{"formula": "wurtzite ZnO", "sg": "P63mc", "experiment": "band gap = 3.37 eV (wurtzite, bulk)", "xc": "GW (G0W0 from PBE)", "calculated band gap [eV]": 1.89}
{"formula": "monoclinic GaAlO3", "sg": "C2/m", "case": "+6.75% shear strain between [001] and [010]", "xc": "DFT-PBEsol", "electron effective mass m* [m0]": 0.32}
{"formula": "half-Heusler BiPdY", "experiment": "band gap = 0.1 eV (4.6 K, scanning tunnelling spectroscopy)", "xc": "DFT (LDA)", "calculated minimum direct energy gap [eV]": 0.249}
{"formula": "Al4NPAs2", "sg": "R3m", "xc": "MACE-MPA-0 (machine-learned potential)", "atomic volume [Å^3/atom]": 19.3}
{"formula": "trigonal Mg2O3Zn", "sg": "P-3m1", "xc": "DFT-PBE", "calculated band gap [eV]": 2.93}
{"formula": "Nb4AsP3", "sg": "Cc", "case": "Cc order with 50% unlike pairs", "xc": "DFT-PBE", "configurational energy (C2 ordering taken as zero) [meV/atom]": -1.281}
{"formula": "tetragonal Ru2Ta3", "sg": "P4/mmm", "case": "pressure: 3 GPa", "xc": "DFT-PBE", "density of states N(E) averaged over approximately EF ± 0.2 eV [states/eV per atom]": 0.937}
{"formula": "Zr3O", "sg": "P6322", "xc": "DFT (LDA)", "remark": "doubtful: it includes the strain energy of another functional's geometry", "energy relative to the R-3c phase [meV/atom]": 5.16}
{"formula": "rhombohedral CHfNTi", "sg": "R3m", "case": "+2.4% [0001] uniaxial strain", "xc": "DFT-PBE", "density of states N(E) averaged over approximately EF ± 0.2 eV [states/eV per atom]": 0.316, "average band velocity magnitude at EF [10⁵ m/s]": 6.309, "energy relative to the unstrained structure [meV/atom]": 8.135, "σ_uniaxial (tensile > 0) [GPa]": 10.08}
{"formula": "rhombohedral AsI3", "sg": "R-3", "case": "+0.8% [1-100] uniaxial strain", "experiment": "unstrained AsI3 (DO5, R-3): a = 7.19, c = 21.38 Å; unstrained AsI3 (hexagonal, R-3): density = 4.73 g/cm³ (298 K)", "xc": "r2SCAN+D3(BJ)", "cell parameter a [Å]": 7.234, "unit cell dimension c [Å]": 20.65, "ρ [g/cm³]": 4.874, "average transverse strain [%]": -0.093}
{"formula": "HgZnPI", "sg": "Pmm2", "case": "+1% biaxial strain in the (001) plane", "xc": "DFT-PBEsol", "first-shell Zn bond distance (max.) [Å]": 2.329, "lattice strain perpendicular to the (001) planes [%]": -1.092}
{"formula": "BaGaSnH", "sg": "P3m1", "case": "on the lattice of SrGaSnH", "xc": "MACE-MPA-0 (machine-learned potential)", "lowest zone-centre optic mode frequency (negative when imaginary) [1/cm]": 108.2}
{"formula": "Mg3Ge", "sg": "P63/m", "xc": "PET-OMat-S (machine-learned potential)", "atomic volume [Å^3/atom]": 21.0}
{"formula": "Li2InGaO4", "sg": "C2/m", "xc": "vdW-DF", "remark": "doubtful", "harmonic average of the effective mass of holes over crystal directions [m0]": 1.335}
{"formula": "CaPd2As2", "sg": "I4/mmm", "experiment": "a = 4.299, c = 10.102 Å", "xc": "DFT-PBE", "cell parameter a [Å]": 4.357, "unit cell dimension c [Å]": 10.26, "ρ [g/cm³]": 6.869, "mean NN distance [Å]": 2.681}
{"formula": "rock-salt BaSe", "sg": "Fm-3m", "experiment": "electronic permittivity = 4.97 (rock-salt), refractive index = 2.268 (B1, at 589 nm)", "xc": "DFT-PBE", "average high-frequency dielectric constant": 5.298, "direction-averaged n(0)": 2.302, "signed birefringence (nε − nω)": 0.000}
{"formula": "hexagonal MoReTe4", "sg": "P-6m2", "xc": "DFT (r2SCAN)", "magnetization M [μB per atom]": 0.17}
{"formula": "cubic Ag2LiSn", "sg": "Pm-3m", "xc": "DFT-PBEsol", "remark": "doubtful", "density of states N(E) averaged over approximately EF ± 0.4 eV [states/eV per atom]": 0.214, "configurational energy (Fm-3m ordering taken as zero) [meV/atom]": 65.51}
{"formula": "tetragonal ordered GaP0.5As0.25Sb0.25", "sg": "P-42m", "xc": "GFN1-xTB (tight binding)", "isotropic shear modulus μ (Hill approximation) [GPa]": 29.73, "polycrystalline Young's modulus (Hill) [GPa]": 77.13, "C11 [GPa]": 91.96, "C12 [GPa]": 50.40, "C13 [GPa]": 48.57, "C33 [GPa]": 91.26}
{"formula": "rhombohedral ILuPTl", "sg": "R3m", "xc": "TASK", "calculated band gap [eV]": 2.57}
{"formula": "Li2Zn", "sg": "R3m", "xc": "rev-vdW-DF2", "atomic volume [Å^3/atom]": 17.0}
{"formula": "orthorhombic FeMnNi2", "sg": "Pmmm", "case": "under biaxial strain of +2% in the (001) plane", "xc": "LDA (VWN)", "density of states N(E) averaged over approximately EF ± 0.4 eV [states/eV per atom]": 1.061, "largest local magnetic moment (spin contribution) [μ_B]": 2.698}
{"formula": "hexagonal Al3IrMn3Sn", "sg": "P-6m2", "case": "-2.4% biaxial strain in (0001), no Poisson relaxation", "xc": "DFT (LDA)", "magnetization M [μB per atom]": 0.61}
{"formula": "HgIn", "sg": "R-3m", "case": "-0.75% biaxial strain in the (0001) plane", "xc": "PBE+D4", "density of states N(E) averaged over approximately EF ± 0.2 eV [states/eV per atom]": 0.439, "average band velocity magnitude at EF [10⁵ m/s]": 12.08}